{"formula": "dicalcium cuprate (Ca2CuO3)", "sg": "Immm", "case": "(001) surface plane, 18.1 Å film", "xc": "DFT (PBEsol)", "surface energy per unit area [J/m^2]": 0.86}
{"formula": "PtIrSi2", "sg": "P2_1/m", "case": "(010) surface plane, 3.5 Å film", "xc": "DFT (PBE)", "density of states within about 0.2 eV of the Fermi energy [states/eV per atom]": 0.523}
{"formula": "MgSiN2", "sg": "R3m", "case": "(11-20) surface, 9.3 Å film", "xc": "SevenNet-0 (machine-learned potential)", "surface energy per unit area [J/m^2]": 0.92}
{"formula": "Zr4CP4", "sg": "I4/mmm", "case": "(100) surface, 4.6 Å film", "xc": "r2SCAN meta-GGA", "remark": "doubtful: it includes the strain energy of another functional's geometry", "surface energy per unit area [J/m^2]": 0.76}
{"formula": "gold monoselenide (AuSe)", "sg": "C2/m", "case": "(010) surface plane, 7.5 Å film", "xc": "DFT-LDA", "work function Φ [eV]": 5.34}
{"formula": "Al3PAsSb", "sg": "P3m1", "case": "selenium-for-phosphorus substitution, 1 in 4", "xc": "DFT (PBEsol)", "ΔE_sub [eV]": 0.36}
{"formula": "Ga3TeSe2", "case": "2D form", "xc": "TPSS", "remark": "doubtful: it includes the strain energy of another functional's geometry", "E_mix (reference: GaTe and GaSe sheets of the same type) [meV/atom]": 8.531}
{"formula": "ordered GaAs0.5Sb0.5", "sg": "P3m1", "case": "(11-20) surface plane, 10.6 Å film", "xc": "LAK", "calculated energy band gap [eV]": 1.08, "experiment": "bulk GaAs0.5Sb0.5 (alloy, F-43m): band gap = 0.81 eV"}
{"formula": "WNbTaC3", "sg": "Imm2", "case": "(010) surface plane, 4.4 Å film", "xc": "RPBE", "remark": "doubtful: it includes the strain energy of another functional's geometry", "surface energy per unit area [J/m^2]": 1.16}
{"formula": "ordered ZnS0.5Se0.5", "sg": "R3m", "case": "(11-20) surface plane, 5.8 Å film", "xc": "HSE06@PBE", "electron affinity [eV]": 3.39}
{"formula": "ordered SnS1.5Se0.5", "sg": "R-3m", "xc": "DFT (PBEsol)", "mean atomic volume [Å³/atom]": 23.9}
{"formula": "low quartz (silica)", "case": "(0001) surface plane, 5.5 Å film", "xc": "DFT (PBEsol)", "electron affinity [eV]": 4.74, "experiment": "SiO2 (amorphous): electron affinity = 0.9 eV (300 K, approximate)"}
{"formula": "periclase (magnesium oxide)", "case": "(001) surface plane, 8.4 Å film", "xc": "HSE06@PBE", "calculated energy band gap [eV]": 5.16, "experiment": "bulk MgO (Fm-3m): band gap = 7.83 eV"}
{"formula": "SnRbCsI6", "sg": "F-43m", "xc": "PET-OMAD-S (machine-learned potential)", "Hill shear modulus [GPa]": 6.21, "E_Hill [GPa]": 15.87, "largest normal-mode wavenumber at the simulation cell's Brillouin-zone center [cm^-1]": 161.1, "ν (Hill average)": 0.279}
{"formula": "antimony selenide (Sb2Se3)", "sg": "Pnma", "xc": "PET-MAD-S 1.6+D3(BJ) (machine-learned potential)", "heat of formation [eV atom⁻¹]": -0.29, "experiment": "formation enthalpy = -128 kJ/mol (at 298.15 K, by direct synthesis calorimetry)"}
{"formula": "AlGa2As2Sb", "sg": "P3m1", "xc": "MACE-MPA-0 (machine-learned potential)", "mean atomic volume [Å³/atom]": 25.5}
{"formula": "AuCu3-type Pb3La", "xc": "r2SCAN meta-GGA", "density of states within about 0.4 eV of the Fermi energy [states/eV per atom]": 0.548}
{"formula": "ordered Ge0.5Si0.5O2", "sg": "Pc", "case": "(010) surface plane, 14.3 Å film", "xc": "DFT (PBE)", "surface energy per unit area [J/m^2]": 1.37}
{"formula": "CdBa3F8", "sg": "Pm", "case": "lutetium-for-barium substitution (site 1 of 3), 1 in 6", "xc": "PBE+D3(BJ)", "remark": "doubtful: it includes the strain energy of another functional's geometry", "ΔE_sub [eV]": 0.72}
{"formula": "BeLiAs", "sg": "P4/nmm", "case": "(100) surface plane, 11.3 Å film", "xc": "PET-OMat-S (machine-learned potential)", "surface energy per unit area [J/m^2]": 0.60}
{"formula": "germanium carbide (GeC)", "case": "neutral missing carbon atom in a sheet, 32-atom cell", "xc": "DFT (PBE)", "work function Φ [eV]": 4.05}
{"formula": "dicopper tin trisulfide (Cu2SnS3)", "sg": "Cc", "case": "(010) surface plane, 11.4 Å film", "xc": "DFT (PBE)", "electron affinity [eV]": 4.62}
{"formula": "Al2GaP2As", "sg": "Imm2", "xc": "PET-OMAD-S (machine-learned potential)", "mean atomic volume [Å³/atom]": 21.1}
{"formula": "KAgO2", "sg": "P21/c", "case": "(010) surface, 7.4 Å film", "xc": "HSE06@PBE", "ionization potential (IP) [eV]": 5.31}